HSE06 gives Mn3Si (P63/mmc) (at the lattice parameters of Mn3Ge) a magnetic moment of 2.5 μ_B/atom. RPA@r2SCAN gives V2MgO6 (C2/m) an E_f of -2.5 eV atom⁻¹. In experiments on V2MgO6 (C2/m), the formation enthalpy is -526.19 kcal/mol (298 K). vdW-DF-cx gives FeIr6Al (P4/mmm) (spins 120° spiral) (remark: doubtful) a magnetic moment of 0.0 μ_B/atom. BEEF-vdW gives InCo6Fe5 (Immm) a calculated band-gap energy of 0.0 eV. r2SCAN+D3(BJ) gives C7H7NO3S (P-1) (under 6 GPa pressure) (remark: without LO-TO splitting) a highest-frequency Γ mode without LO–TO splitting of 3293 1/cm. PET-MAD-S 1.6 (machine-learned potential) gives Hg2Zn3STe4 (R3m) a bulk modulus of 46 GPa. SCAN gives MnFe2Al (F-43m) (remark: not the ground state) an E_f of -0.2 eV atom⁻¹. PBEsol predicts that Sn3Ge3STe5 (Cm) has a lattice parameter along the a axis of 22.10 angstrom, a lattice parameter b of 4.239 angstrom, a lattice parameter c of 7.458 angstrom, a density of 6.269 g/cc, an average distance from each atom to its closest neighbor of 2.826 angstrom and a β angle of the conventional unit cell of 109.4 degrees. r2SCAN predicts that ordered Zr0.75Ti0.25Se (Fdd2) ((100) plane strained biaxially by -1.6%) has a longest Se bond length in the first coordination shell of 2.767 angstrom and an out-of-plane strain normal to (100) of 1.833 %. r2SCAN+rVV10 predicts that α-CF4 ((001) plane strained biaxially by +0.5%) has a calculated band-gap energy of 10.5 eV. rVV10 predicts that C14H14N4O6 (P-1) (at 2 GPa) has an electron band mass of 3.33 mₑ. r2SCAN+D3(BJ) gives SO3 (P21/c) ((001) plane strained biaxially by +3%) a strong optical absorption onset E_onset at 10 μm⁻¹ of 6.984 eV, a 589 nm reflectivity of 6.394 %, a n at 589 nm of 1.677, an absorption index k at 589 nm of 0.000, a n at 193 nm of 2.017 and an absorption index k at 193 nm of 0.004. HSE06 gives CrGeF4 (C2/c) (under 3 GPa pressure) a magnetic moment of 0.7 μ_B/atom. r2SCAN+D3(BJ) gives C6H10F6N2Si (P2/c) a volume per atom of 9 Å³ per atom. Experiment gives it a volume of 9.40 Å³/atom (100 K, diffraction). HSE06 gives Pt6MnLi5 (Immm) (antiferromagnetic order between adjacent (110) planes) a magnetic moment of 0.0 μ_B/atom. BEEF-vdW predicts that C34H44 (P-1) (at 1.5 GPa) has a direction-averaged hole mass mh (harmonic mean) of 6.087 mₑ. r2SCANh gives Li2ZnBr2I2 (P1) (+1% uniaxial strain along [010]) a calculated band-gap energy of 4.6 eV. PBEsol gives NiLi2Br5 (Cm) a mean distance between the nickel site and the 5 closest atoms of 2.397 angstrom. PBEsol+DMFT predicts that Al6CrTa (P4/mmm) has a largest lasting magnetic moment of any d shell in the paramagnetic regime of 1.447 μ_B and a largest instantaneous d-shell magnetic moment of 2.327 μ_B. HSE06 predicts that InAlHgSe2Te2 (C2) has a calculated band-gap energy of 1.6 eV. PBEsol+DMFT gives GaNiZr4N2 (P-6m2) ((0001) plane strained biaxially by -0.75%) a largest lasting magnetic moment of any d shell in the paramagnetic regime of 0.081 μ_B, a largest instantaneous d-shell magnetic moment of 1.032 μ_B and a quasiparticle mass renormalisation of 1.058. LDA predicts that MnMgTeO6 (P312) (remark: not the ground state) has a magnetic moment of 0.3 μ_B/atom. r2SCAN predicts that Ir7Co (Fm-3m) has an average DOS within approximately ±0.2 eV of the Fermi level of 0.826 states/eV per atom, a near-EF spin polarization of -5.90 %, a Voigt–Reuss–Hill shear modulus of 221.5 GPa, an E_Hill of 548.7 GPa, an elastic constant C11 of 574.5 GPa and an elastic constant C12 of 237.7 GPa. PBEsol gives Ba3FeSn2O9 (P-3m1) (+0.8% uniaxial strain along [11-20]) a volume per atom of 13 Å³ per atom.